Crystal	Symmetry	System	experiment	Method	Result
Sr2AgMg	Amm2	-	-	DFT (LDA)	electronic DOS in a window of about ±0.2 eV centered on the Fermi energy 0.693 states/eV per atom; ⟨vF⟩ 4.196 10⁵ m/s
Pt₃Pd₃GeSi₂	P-62m, No. 189	-	-	DFT (PBEsol)	electronic DOS in a window of about ±0.2 eV centered on the Fermi energy 0.186 states/eV per atom; polycrystalline shear modulus in the Voigt-Reuss-Hill approximation 50.92 GPa; E_VRH 141.4 GPa; stiffness matrix element C11 272.4 GPa; stiffness matrix element C12 199.3 GPa; stiffness matrix element C13 187.1 GPa
PdInAgCu	P4mm	on the lattice of PdAuAgCu	-	optB88-vdW	electronic DOS in a window of about ±0.2 eV centered on the Fermi energy 0.349 states/eV per atom
Ca₂AgAu	Amm2, No. 38	-	-	DFT (r2SCAN)	electronic DOS in a window of about ±0.2 eV centered on the Fermi energy 0.571 states/eV per atom; ⟨vF⟩ 5.272 10⁵ m/s; ħω_p (directional average) 4.747 eV; (ρλ)_avg over directions 14.35 10⁻¹⁶ Ω m²
IrO2	P42/mnm	-	-	DFT (LDA)	electronic DOS in a window of about ±0.2 eV centered on the Fermi energy 0.481 states/eV per atom
Mo₆GaSb	Pm-3, No. 200	-	-	hybrid DFT (HSE06)	electronic DOS in a window of about ±0.2 eV centered on the Fermi energy 0.420 states/eV per atom
MoCoRh₅Pb	Pmmm, No. 47	-	-	DFT (LDA)	electronic DOS in a window of about ±0.2 eV centered on the Fermi energy 0.783 states/eV per atom
Nb3C2	P4/mbm	on the lattice of Nb3B2	-	DFT (r2SCAN)	electronic DOS in a window of about ±0.2 eV centered on the Fermi energy 0.476 states/eV per atom
InY₂Ag	P4/mmm, No. 123	-	-	DFT (r2SCAN)	electronic DOS in a window of about ±0.2 eV centered on the Fermi energy 0.672 states/eV per atom; ⟨vF⟩ 3.903 10⁵ m/s
Mg₂NiAu	Fm-3m, No. 225	with the lattice vectors of Mg₂NiCu	-	vdW-DF2	electronic DOS in a window of about ±0.2 eV centered on the Fermi energy 0.409 states/eV per atom; ⟨vF⟩ 8.452 10⁵ m/s; largest on-site spin moment 0.000 μ_B
ScPtRh₂	P4/mmm, No. 123	under 10 GPa	-	AM05	electronic DOS in a window of about ±0.2 eV centered on the Fermi energy 0.815 states/eV per atom; ⟨vF⟩ 4.536 10⁵ m/s
YNiP	P6₃/mmc, No. 194	-	-	WC	electronic DOS in a window of about ±0.2 eV centered on the Fermi energy 0.514 states/eV per atom
A15 Nb₃Au	-	-	-	DFT (LDA)	electronic DOS in a window of about ±0.2 eV centered on the Fermi energy 1.360 states/eV per atom
Y2PtAu	Fm-3m	-	-	DFT (LDA)	electronic DOS in a window of about ±0.2 eV centered on the Fermi energy 0.674 states/eV per atom; ⟨vF⟩ 5.658 10⁵ m/s
PdAg₃Zn₄	P4/mmm, No. 123	-	-	HISS	electronic DOS in a window of about ±0.2 eV centered on the Fermi energy 0.233 states/eV per atom
Ti₄O	Pm-3m, No. 221	-	-	hybrid DFT (HSE06)	electronic DOS in a window of about ±0.2 eV centered on the Fermi energy 0.478 states/eV per atom; polycrystalline shear modulus in the Voigt-Reuss-Hill approximation 105.7 GPa; E_VRH 262.8 GPa; stiffness matrix element C11 276.2 GPa; stiffness matrix element C12 117.8 GPa; stiffness matrix element C44 128.2 GPa
In3BNSb3	R3m	-	-	r2SCAN+SOC	electronic DOS in a window of about ±0.2 eV centered on the Fermi energy 0.235 states/eV per atom
HfMoN₂	Pmmn, No. 59	-	-	DFT (PBEsol)	electronic DOS in a window of about ±0.2 eV centered on the Fermi energy 0.520 states/eV per atom
Ge₃S₂Se₃Te	P3m1, No. 156	-	-	r2SCAN-L	electronic DOS in a window of about ±0.2 eV centered on the Fermi energy 0.313 states/eV per atom
HfIrCu₂	P4/mmm, No. 123	with the lattice vectors of HfIrRh₂	-	rev-vdW-DF2	electronic DOS in a window of about ±0.2 eV centered on the Fermi energy 0.736 states/eV per atom; ⟨vF⟩ 3.472 10⁵ m/s
Ge₅C	P3m1, No. 156	-	-	DFT (PBEsol)	electronic DOS in a window of about ±0.2 eV centered on the Fermi energy 0.102 states/eV per atom
Zr₃CdC	Pm-3m, No. 221	with the lattice vectors of Zr₃InC	-	DFT (PBEsol)	electronic DOS in a window of about ±0.2 eV centered on the Fermi energy 0.531 states/eV per atom; ħω_p (directional average) 3.682 eV; (ρλ)_avg over directions 15.97 10⁻¹⁶ Ω m²
hcp Rh	P63/mmc	at 12 GPa	Rh (Fm-3m): product of resistivity and mean free path = 4.5 10⁻¹⁶ Ω m² (film, by Fuchs' model, Fuchs-Sondheimer fit of resistivity against thickness); Rh (Fm-3m) at ambient pressure: plasma energy = 4.16 eV (from infrared Drude fit, optical), plasma energy = 5.19 eV (from infrared Drude fit, optical)	DFT (r2SCAN)	electronic DOS in a window of about ±0.2 eV centered on the Fermi energy 1.528 states/eV per atom; ħω_p (directional average) 8.793 eV; in-plane Drude plasma frequency 8.245 eV; Drude plasma energy ħω_p along the c axis 9.796 eV; (ρλ)_avg over directions 3.596 10⁻¹⁶ Ω m²; basal-plane resistivity scaling figure of merit (ρ0λ) 4.416 10⁻¹⁶ Ω m²
La₂Sc₃P₄As	Imm2, No. 44	under biaxial strain of +0.8% in the (010) plane	-	hybrid DFT (HSE06)	electronic DOS in a window of about ±0.2 eV centered on the Fermi energy 0.054 states/eV per atom; strain energy per atom 1.853 meV/atom; average in-plane normal stress (+ tensile, − compressive) 1.602 GPa